According to PBE0, tetragonal ordered Sn0.2Si0.8C (space group I-4m2) has a calculated lowest direct band-gap energy E_dir of 2.842 eV.
According to HSE06@PBE, tetragonal CsLiTa2O6 (space group P4/mmm) (same cell size and shape as RbLiTa2O6) has a calculated lowest direct band-gap energy E_dir of 3.768 eV.
At the PET-OMat-S (machine-learned potential) level, cubic RhCo (space group Pm-3m) shows a formation energy of 0.17 eV per atom.
According to PBE0, rhombohedral SrTiO3 (space group R3m) has a calculated bandgap energy of 4.11 eV. Experimentally, SrTiO3 (Pm-3m) has a band gap of 3.26 eV (an indirect gap, at a low temperature, by optical absorption, on a single crystal).
At the DFT (PBEsol) level, orthorhombic VWN2 (space group Pmm2) shows a cell volume per atom of 9.3 Å^3/atom.
According to MACE-MPA-0+D3(BJ) (machine-learned potential), InGa5Al2N8 (space group I-4m2) (-0.5% biaxial strain in the (001) plane) has a cell volume per atom of 11.6 Å^3/atom.
At the PBE0 level, alpha-quartz-type FePO4 (remark: not the ground state) shows a largest atomic spin magnetic moment of 4.205 μ_B. When FePO4 (Pnma) is measured, the ordered moment is 4.15 μB (for Fe, at 2 K, by neutron diffraction, on a powder).
According to DFT-LDA, cubic VNiSi (space group F-43m) has a DOS within ~0.2 eV of E_F of 1.384 states/eV per atom, a Fermi velocity averaged over the Fermi surface of 1.456 10⁵ m/s, a spin polarisation near the Fermi level of 71.16 % and a largest atomic spin magnetic moment of 0.656 μ_B.
At the DFT-LDA level, B1 LaP (remark: doubtful) shows a DOS within ~0.2 eV of E_F of 0.104 states/eV per atom.
At the DFT (PBE) level, orthorhombic Cu3Co (space group Pmm2) shows a DOS within ~0.2 eV of E_F of 0.827 states/eV per atom, a Fermi velocity averaged over the Fermi surface of 2.925 10⁵ m/s, a spin polarisation near the Fermi level of -54.81 % and a largest atomic spin magnetic moment of 1.440 μ_B.
At the r2SCAN meta-GGA level, cubic perovskite CaTiO3 shows a CBM effective mass of 0.58 m_e.
At the r2SCAN meta-GGA level, rhombohedral NaNbO3 (space group R3m) shows a calculated lowest direct band-gap energy E_dir of 3.970 eV. Experimentally, NaNbO3 (Pbcm) has a smallest direct gap of 4.45 eV (295 K, spectroscopic ellipsometry).
According to HSE06 hybrid DFT, SnPbSeTe (space group Pm) has a calculated bandgap energy of 0.21 eV.
According to DFT (PBEsol), trigonal CaMn2As2 (space group P-3m1) (remark: doubtful) has a DOS within ~0.2 eV of E_F of 0.295 states/eV per atom.
According to PBE+D3(BJ), hexagonal MoVS4 (space group P-6m2) (biaxial ε_∥ = -1.6%, (0001) plane) has a net spin moment of 0.11 Bohr magnetons per atom.
At the DFT (PBEsol) level, an ultrathin sheet of Zr3Cl4F2 (in-plane uniaxial ε = -1.5%, ⊥ shortest lattice translation) shows a mean distance to the closest neighbouring atom of 2.383 Å, a vertical distance between the top and bottom atoms of 3.580 Å, a shortest Cl nearest-neighbour distance of 2.568 Å, a d_max from Cl to its first coordination shell of 2.587 Å and a transverse in-plane strain ε_trans of 0.306 %.
According to r2SCAN meta-GGA, orthorhombic InNa3S2 (space group Pmmm) has a G_VRH of 8.99 GPa, an E_Hill of 23.86 GPa, a Poisson's ratio (Voigt–Reuss–Hill average) of 0.328, a polycrystalline P-wave velocity of 3.766 km/s, a polycrystalline transverse sound velocity of 1.907 km/s and a Debye temperature from elastic wave velocities of 210.2 K.
At the DFT-LDA level, TiHfO4 (space group Cmmm) (-0.8% biaxial strain in the (001) plane) shows a calculated bandgap energy of 2.15 eV. Experimentally, TiHfO4 (orthorhombic, Pbcn) has an optical gap of 3.42 eV (film, as deposited, indirect allowed transition, XPS Hf:Ti 0.48:0.52, optical absorption).
At the DFT (PBEsol) level, CoAgAl2 (space group P4/mmm) (+2% uniaxial strain along [001], other dimensions held) shows a lowest ω_opt(Γ) (< 0 if imaginary) of 81.97 cm-1.
At the DFT (PBE) level, tetragonal NaAgO (space group I4/mmm) (starting from the I-4m2 structure) shows a formation energy of -0.84 eV per atom.
At the r2SCAN meta-GGA level, cubic CoNi3Cu8 (space group Pm-3m) shows a net spin moment of 0.18 Bohr magnetons per atom.
According to HSE06@PBE, monoclinic ordered Sn0.5Si0.5O2 (space group P2) has a calculated lowest direct band-gap energy E_dir of 4.560 eV.
According to optB88-vdW, monoclinic GaBiTe4 (space group P2/m) has a DOS within ~0.4 eV of E_F of 0.471 states/eV per atom.
According to mBJ, orthorhombic CaSi6N8 (space group Imm2) has a directional harmonic mean hole mass ⟨1/m_h*⟩⁻¹ of 1.832 m_e.